DFT results

compound	symmetry	system	measured	theory	remark	result
Cd2InAsS2	Cmc2_1	-	-	HSE06	-	magnetic moment 0.0 μB/atom
Ba3Y2Cu2PtO10	C2/m	-	-	r2SCAN+U	-	theoretical least direct gap 1.85 eV
AgNbO3	R3c	-	-	r2SCAN+rVV10	-	lowest optical vibration at Γ 67 cm⁻¹; highest vibration at Γ, with the longitudinal shift 896 cm⁻¹
Pt4SeS3	I-42m	(100) face	-	r2SCAN	-	surface energy 1.1 J/m2
rock-salt HfN	-	compare: structure	-	LDA against the same structure relaxed again	-	energy in LDA above the lower structure in its try's report 16 meV per atom
Zr2BS MAX phase	-	-	-	r2SCAN	-	density 5.65 g/cm³; energy above competing phases -49 meV/atom; cohesive energy 6.51 eV/atom; states at Fermi level 0.40 per eV per atom
AgMg2GaS4	I-42m	-	-	r2SCAN	-	shear modulus 21 GPa; Young's modulus 57 GPa
Mg5Ge2N6	Pmma	temperature: 300	-	HSE06	-	lattice thermal conductivity along c at 300 K by the Boltzmann equation in HSE06 7.23 W/(m K)
Ni3GaO7	P-1	-	-	r2SCAN	-	shear modulus 59 GPa; Young's modulus 152 GPa
SbTe3	R-3m	(0001) surface	-	r2SCAN+rVV10	-	surface energy 0.2 J/m2
La4As3	I4/mmm	(001) face	-	r2SCAN+rVV10	-	surface energy 0.8 J/m2
MnCo	Pm-3m	-	-	r2SCAN, with independent particles	-	film's extinction coefficient k at 193 nm 2.06; film's refractive index n at 193 nm 0.90
HfB2O5	P2_1/c	-	-	r2SCAN	-	magnetic moment 0.0 μB/atom
sederholmite (NiSe)	-	-	-	r2SCAN	without scattering by spins	lattice thermal conductivity along a at 300 K by the Boltzmann equation in r2SCAN 5.53 W/(m K); lattice thermal conductivity along b at 300 K by the Boltzmann equation in r2SCAN 5.53 W/(m K); lattice thermal conductivity along c at 300 K by the Boltzmann equation in r2SCAN 5.38 W/(m K); mean lattice thermal conductivity with one isotope of each element at 300 K by the Boltzmann equation in r2SCAN 5.66 W/(m K); lattice thermal conductivity in its best direction at 300 K by the Boltzmann equation in r2SCAN 5.53 W/(m K)
WAl2C2	P-6m2	-	-	HSE06	-	volume 12 Å³/atom
Pb3ZnO4	P213	(110) surface	-	r2SCAN	-	surface energy 0.4 J/m2
Cu3PS4	Pmn2_1	-	-	r2SCAN+rVV10	-	bulk modulus 92 GPa
Be2Ga4Sn2SiO14	P2_1	-	-	r2SCAN with the gap of HSE06, with independent particles	-	highest principal long-wave refractive index 1.84; energy of the single oscillator that stands for its dispersion 11.4 eV
Na2MgSi	P6_3/mmc	-	-	HSE06+D3	-	magnetic moment 0.0 μB/atom
ZnCoS2	I-42d	-	-	r2SCAN+rVV10	-	magnetic moment 0.0 μB/atom
Sc3B4O	R-3m	(01-18) face	-	r2SCAN	-	surface energy 2.1 J/m2
Lu2CrSbO7	C2/c	-	-	r2SCAN+U	-	volume 12 Å³/atom
PbGeO3	R-3	-	PbGeO3 (Pm-3m): bulk modulus 196 GPa (powder, Birch-Murnaghan fit to diamond-anvil-cell P-V data)	r2SCAN+rVV10	-	bulk modulus 48 GPa
RbNaMgSb	P4/nmm	-	-	r2SCAN	-	least plasma energy over polarisations 0.04 eV; ratio of the second-greatest to the greatest of the three principal plasma energies 1; share of sunlight that a flat surface absorbs 67 %; transmittance of daylight through a film 200 nm thick 7 %; plasmonic quality −ε1/ε2 at 555 nm 0.00; reflectance at 555 nm 26 %
RbB2AsO6	Pna21	-	-	r2SCAN	-	volume 14 Å³/atom
rhombohedral BaCeO3	-	-	volume 17.32 Å³/atom (diffraction)	r2SCANh	-	volume 17 Å³/atom
Ag4AsPSe6	Cm	-	-	TASK	-	theoretical excess of the least direct gap over the band gap in TASK 0.00 eV
RbTlAl2O4	Pmn2_1	-	-	r2SCAN	-	lattice thermal conductivity along a at 300 K by the Boltzmann equation in r2SCAN 2.68 W/(m K); lattice thermal conductivity along b at 300 K by the Boltzmann equation in r2SCAN 1.87 W/(m K); lattice thermal conductivity along c at 300 K by the Boltzmann equation in r2SCAN 1.73 W/(m K); free path beyond which half of the heat is carried at 300 K by the Boltzmann equation in r2SCAN 1.7 nm; mean lattice thermal conductivity with one isotope of each element at 300 K by the Boltzmann equation in r2SCAN 2.10 W/(m K); share of the heat-carrying phonons' scattering that is by four-phonon collisions at 300 K by the Boltzmann equation in r2SCAN 19.8 %
Ba3GaO5	I4/mcm	(111) face	-	r2SCAN	-	work function 3.7 eV
chalcopyrite CuInS2	-	temperature: 300, mass of: Cu, mass: 114.8	-	Boltzmann equation in the hybrid HSE06, with Cu's mass set to 114.8	-	mean lattice thermal conductivity at 300 K by the Boltzmann equation in HSE06, with one element's mass changed 4.79 W/(m K); lattice thermal conductivity in its best direction at 300 K by the Boltzmann equation in HSE06, with one element's mass changed 5.13 W/(m K); lattice thermal conductivity in its worst direction at 300 K by the Boltzmann equation in HSE06, with one element's mass changed 4.63 W/(m K); ratio of the best direction's lattice thermal conductivity to the worst's at 300 K by the Boltzmann equation in HSE06, with one element's mass changed 1.11; mean lattice thermal conductivity with one isotope of each element at 300 K by the Boltzmann equation in HSE06, with one element's mass changed 4.82 W/(m K); mean width of the phonons, as a share of their frequency, at 300 K by the Boltzmann equation in HSE06, with one element's mass changed 2.10 %
B19 MoIr	-	spin-orbit: if heavy	-	the Boltzmann equation for a metal (on r2SCAN's electron-phonon coupling, with PBEsol's spin-orbit correction)	-	phonon-limited resistivity at 300 K in r2SCAN, with any correction for spin-orbit coupling 13.53 μΩ cm; phonon-limited resistivity at 300 K along the best direction in r2SCAN, with any correction for spin-orbit coupling 12.62 μΩ cm; ratio of the highest to the lowest resistivity by direction in r2SCAN, with any correction for spin-orbit coupling 1.17; mean free path of electrons at 300 K in r2SCAN, with any correction for spin-orbit coupling 6.4 nm; Drude lifetime of the electrons at 300 K in r2SCAN, with any correction for spin-orbit coupling 8.7 fs; resistivity at 300 K of a square wire 8 nm wide 19.4 μΩ cm
Zn2Ti3O8	C2/m	-	-	r2SCANh	-	theoretical band gap 3.6 eV